gold(I) fluoride, two-dimensional crystal, fixed TlF cell / DFT (PBEsol) / EA 6.22 eV
BeHgGeSe4 (I-4) / DFT (r2SCAN) / incompressibility 44 GPa
ordered FeCoSi0.25Ge0.75 (Pm) / DFT (r2SCAN) (remark: doubtful) / volume 11.8 Å³/atom
Hf3Si4C7 (R3m), fixed Ti3Si4C7 cell / hybrid DFT (HSE06) / computed smallest direct gap 1.584 eV
C2H8ClN5O (P-1), uniaxial strain ε = -3% along [001] / rVV10 / strain energy per atom 1.091 meV/atom / uniaxial stress (tension positive) -1.153 GPa
cubic antiperovskite Sr3SiO / hybrid DFT (HSE06) / computed smallest direct gap 0.354 eV [experiment: Sr3SiO (Pnma): optical gap 0.84 eV (from a Tauc plot for a direct gap, at room temperature, by diffuse reflectance, on a pressed powder)]
CrPt2Ag (P4/mmm) / SevenNet-l3i5 (machine-learned potential) / volume 15.6 Å³/atom
ScZnAlSn (Pmmm) / OFR2 / formation energy -0.36 eV per atom